DFT results

hexagonal GaPtMn / revTPSS (remark: in its own antiferromagnetic order) / net magnetic moment 0.00 μB/atom; vs observed: saturation moment per atom = 1.1 μB (single crystal, 2 K, SQUID-VSM magnetometry)
linnaeite (tricobalt tetrasulfide) / r²SCAN0 (remark: in its own antiferromagnetic order) / net magnetic moment 0.00 μB/atom
TaMn2 (space group P63/mmc) / revPBE+D3 (remark: in its own antiferromagnetic order) / net magnetic moment 0.00 μB/atom
chromium(III) oxide (Cr₂O₃) (space group R-3c) / HSEsol (remark: in its own antiferromagnetic order) / net magnetic moment 0.00 μB/atom
GdCd₄O₁₀B₃ (space group Cm) / BEEF-vdW / net magnetic moment 0.39 μB/atom
rubidium tetrachlorocuprate (Rb₂CuCl₄) (space group Cmce) / r²SCAN0 / net magnetic moment 0.14 μB/atom
gadolinium monosilicide (GdSi) (space group Pnma) / rVV10 (remark: in its own antiferromagnetic order) / net magnetic moment 0.00 μB/atom; vs observed: saturation moment per atom = 3.65 μB (single crystal, in a saturating field, 4.2 K, pulsed-field magnetization up to 40 T)
hcp thulium (space group P6₃/mmc) / optB88-vdW (remark: 4f moments left out) / net magnetic moment 0.00 μB/atom; vs observed: saturation moment per atom = 7.14 μB (low-temperature saturation magnetization)